Crystal; Symmetry; Case; Theory; Remark; Result; measured
Cd2AlNS2; Cmc21; -; DFT-r2SCAN; -; average electron effective mass 0.21 m₀; -
vanadium ruthenium germanide V₅RuGe₂; P-4m2; -1.6% uniaxial deformation along [100]; WC; -; electronic density of states near the Fermi level (within about 0.2 eV) 0.558 states/eV per atom; -
intermetallic Co₂Pd₃Pt₄; C2/m; -; DFT-r2SCAN; -; "electronic density of states near the Fermi level (within about 0.2 eV) 0.826 states/eV per atom; spin polarization ratio near the Fermi energy -39.56 %; largest local magnetic moment (spin contribution) 2.241 μ_B"; -
KNi2Te2; I4/mmm; -; vdW-DF-cx; -; electronic density of states near the Fermi level (within about 0.2 eV) 0.962 states/eV per atom; -
orthorhombic copper zinc silicon selenide; -; +2% equibiaxial strain in (010); DFT (LDA); -; calculated band gap 0.4 eV; Cu2ZnSiSe4 (Pmn21): band gap 2.35 eV (roughly, a direct gap, at room temperature, by electrolyte electroreflectance, on a single crystal)
scandium gallium aluminum phosphide Sc₃Ga₂Al₃P₈; Cmm2; -; DFT-r2SCAN; -; "unit-cell parameter a 7.915 Å; cell length b 7.919 Å; c-axis lattice parameter 11.48 Å; theoretical density 2.784 g cm⁻³; average nearest-neighbor distance 2.412 Å; min. Al–1NN distance 2.375 Å"; -
C₄H₈N₁₀O₈; P-1; at 2 GPa; rVV10; without LO-TO splitting; maximum zone-center phonon frequency (no LO-TO splitting) 3362 cm-1; -
AlB₄N₃As₂; R3m; -; SCAN+rVV10; -; electronic density of states near the Fermi level (within about 0.2 eV) 0.066 states/eV per atom; -